Computed values

formula & space group & system & lab value & method & volume [Å³/atom] \\
\hline
NiFe & R-3m & - & NiFe (P4/mmm): volume 11.49 Å³/atom (diffraction) & PBE & 11.3 \\
GaAlCO & P3m1 & at 20 GPa & - & RPBE & 11.2 \\
Zn₃S₂Se & P3m1 & +2.4% biaxial strain in the (11-20) plane & - & PET-MAD-S 1.6 (machine-learned potential) & 21.3 \\
PbGeH₈ & Amm2 & - & - & rev-vdW-DF2 & 10.4 \\
FeVO4 & Cmmm & - & FeVO4 (Cmcm): volume 11.86 Å³/atom (diffraction) & SevenNet-0 (machine-learned potential) & 10.5 \\
tetragonal barium titanate & P4mm & +0.8% biaxial strain in the (110) plane & unstrained BaTiO3 (P4mm): volume 12.86 Å³/atom (diffraction) & LDA & 12.4 \\
KBiZr₂O₆ & Pmm2 & at 2.5 GPa & - & PBE & 14.5 \\
NaAgSe & P4/nmm & +1.5% biaxial strain in the (001) plane & - & MACE-MPA-0 (machine-learned potential) & 22.7 \\